Calculated properties

Eu4Sb2O (I4/mmm) (+2.4% biaxial strain in the (001) plane, other dimensions held) was studied in HSE06, where its magnetic moment per atom equals 4.00 μ_B/atom.
Within r2SCAN, trigonal RuCo2NiAl2 (P3m1, #156) (remark: doubtful) is found to have a volume per atom of 11.9 Å³/atom.
monoclinic MnHgCl2 (C2/m, #12) was studied in PBEsol, where its largest on-site spin moment equals 4.269 μB.
Within PBEsol, trigonal RuAuF6 (P-31c, #163) is found to have an elastic constant C11 of 24.62 GPa, an elastic constant C12 of 12.54 GPa, an elastic constant C13 of 15.46 GPa, an elastic constant C33 of 30.73 GPa, an elastic constant C44 of -4.04 GPa and a largest on-site spin moment of 1.574 μB.
tetragonal ordered Mg0.5Zn0.5Se0.25Te0.75 (P-4m2, #115) was studied in HSE06, where its mass density equals 4.495 g/cm^3, its mean nearest-neighbor separation equals 2.654 angstrom, its unit cell dimension a equals 4.360 angstrom, its unit-cell parameter c equals 12.46 angstrom and its mean distance d_avg of the 4 nearest atoms from the Mg site equals 2.766 angstrom.
hexagonal Ge4SiC3 (P-6m2, #187) was studied in rev-vdW-DF2, where its ΔEf equals 1.24 eV/atom.
Within PET-OMat-S (machine-learned potential), scheelite ScVO4 (-1.6% strain applied along the [110] axis) is found to have a volume per atom of 10.8 Å³/atom. As measured, unstrained ScVO4 (I41/amd) has a volume of 11.79 Å³/atom (296 K, diffraction).
tetragonal B2CSe (I-42d, #122) (fixed B2CS cell) was studied in HSE06, where its calculated Eg^dir equals 1.513 eV and its hole conductivity effective mass (directional harmonic mean) equals 0.323 m₀.